Calculated properties

| formula | symmetry | system | method | theoretical energy band gap [eV] | lab value |
|---|---|---|---|---|---|
| GaNO4 | I-4 | - | GW (G₀W₀@PBE) | 6.9 | - |
| NaAuCl2 | P4/mmm | - | revPBE | 0.0 | - |
| CoPd | R-3m | ε_biax = +0.75% in the (10-10) plane | GGA-PBEsol | 0.0 | unstrained Pd0.5Co0.5 (alloy): band gap = 0 eV (metallic, no gap) |
| ordered Cd0.5Hg0.5S | P-4m2 | +1% [110] uniaxial strain | PBE0@PBE | 1.9 | - |
| wurtzite AlAs | P63mc | - | GW (G₀W₀@PBE) | 2.4 | AlAs (F-43m): band gap = 2.16 eV |
| CdI2-type MgBr2 | - | ε_biax = +1% in the (0001) plane | HSE06@PBE | 5.4 | unstrained MgBr2 (P-3m1): band gap = 8.2 eV |
| ordered In0.5Ga0.5As0.5Sb0.5 | R3m | - | B3LYP+D3(BJ) | 0.7 | - |
| ordered Al2S1.5Se1.5 | P2/m | - | B3LYP | 1.7 | - |